DFT results

Compound; Symmetry; Case; Functional; Remark; Result; experiment
GaNi9Sr2; Cmmm; -; GGA-PBEsol; -; "lattice constant a 4.997 Å; lattice constant b 8.682 Å; lattice constant c 7.793 Å"; -
Cu3Pd7; C2/m; -; r²SCAN; -; "lattice constant a 13.87 Å; lattice constant b 3.815 Å; lattice constant c 5.396 Å"; -
Ru2CaBa3O9; P63/mmc; substitutional Mo impurity at the Ru site, 1 in every 4 substituted; r²SCAN; not the ground state; "lattice constant a 5.928 Å; lattice constant c 14.35 Å; mean distance from the doped site to its 6 nearest neighbours 1.953 Å; change in volume per atom 0.746 %"; -
AlGa3PAs3; Pmm2; -; r²SCAN; -; "lattice constant a 3.972 Å; lattice constant b 7.943 Å; lattice constant c 5.616 Å"; -
Y3ZrIr8; Cm; -; GGA-PBEsol; -; "lattice constant a 9.130 Å; lattice constant b 5.271 Å; lattice constant c 9.133 Å"; -
Ba2SiSe4; P21/m; -; r²SCAN; -; "lattice constant a 6.973 Å; lattice constant b 7.089 Å; lattice constant c 9.233 Å; β of the conventional cell 108.8 °"; a = 9.18, b = 7.03, c = 6.87 Å (on the paper's own axes)
Hf3Ti5Si8; Pm; Sb substituting for Si (site 4 of 8), 1 in 16; r²SCAN; -; "lattice constant a 6.692 Å; lattice constant b 3.721 Å; lattice constant c 10.24 Å; mean distance from the doped site to its 9 nearest neighbours 2.746 Å; change in volume per atom 2.155 %"; -
CoFeMn2; Pmm2; substitutional Re impurity at the Mn site (next to 2 Co, 4 Fe and 6 Mn), 1 in every 16 substituted; GGA-PBEsol; -; "lattice constant a 2.448 Å; lattice constant b 3.896 Å; lattice constant c 4.271 Å; mean distance from the doped site to its 12 nearest neighbours 2.486 Å; change in volume per atom 1.546 %"; -